Task: estimate the HSE06@PBE result for SiGe2N4 (#11) ((010) in-plane biaxial strain of +3%).
Answer: calculated band gap 3.64 eV

Task: estimate the GGA-PBE result for Ga (Cmce) (at 4 GPa) (remark: without LO-TO splitting).
Answer: ω_max(Γ) 247 cm^-1
When Ga (Cmce) at ambient pressure is measured, the highest zone-centre phonon is 246 cm⁻¹ (Raman scattering).

Q: What does SevenNet-l3i5 (machine-learned potential) give for B1-MoN (#225)?
A: The cell volume per atom is 10.3 A^3/atom.
In experiments on MoN (P63mc), the volume is 10.01 Å³/atom (diffraction).

Q: What does GGA-PBEsol give for cesium lead cadmium chloride (Cs2PbCdCl6) (#123)?
A: The CBM effective mass is 0.37 m_0.

Task: estimate the MACE-MPA-0 (machine-learned potential) result for ScTi4AlN2 (P-6m2).
Answer: K_0 132 GPa

Q: What does CHGNet 0.3.0 (machine-learned potential) give for tungsten germanide (WGe2) (#139) ((100) in-plane biaxial strain of +1%) (remark: without LO-TO splitting)?
A: The ω_max(Γ) is 183 cm^-1.

Q: What does GGA-PBEsol give for yttrium indium nitride (YInN2) (#156)?
A: The formation energy per atom is -0.88 eV/atom.

Q: What does PBE+D3(BJ) give for ZrNI (#166) ((0001) in-plane biaxial strain of -0.5%)?
A: The CBM effective mass is 0.88 m_0.

Task: estimate the GGA-PBEsol result for simple cubic Sb.
Answer: volumetric mass density 7.033 g cm⁻³, mean nearest-neighbour distance 3.063 Å, length of lattice vector a 3.063 Å and mean distance between the antimony site and the 6 closest atoms 3.063 Å
When Sb (Pm-3m) is measured, a = 3.16 Å (diffraction). When Sb (trigonal, R-3m) is measured, the density is 6.691 g/cm³ (single crystal, 298 K).

Q: What does GGA-PBE give for CuCo2 (P-6m2) (on the lattice of RhCo2)?
A: The calculated band gap is 0.00 eV.

Q: What does GGA-PBEsol give for zinc telluride (ZnTe) (#181) ((0001)-plane biaxial strain: +2.25%, cell clamped out of plane) (remark: doubtful: the gap is so narrow that the bands may be crossed or inverted)?
A: The calculated band gap is 0.10 eV.
When unstrained ZnTe (F-43m) is measured, the band gap is 2.26 eV (bulk).

Task: estimate the SevenNet-l3i5 (machine-learned potential) result for Sr-fresnoite (Sr2TiSi2O8).
Answer: cell volume per atom 14.2 A^3/atom
In experiments on Sr2TiSi2O8 (P4bm), the volume is 13.38 Å³/atom (293 K, diffraction).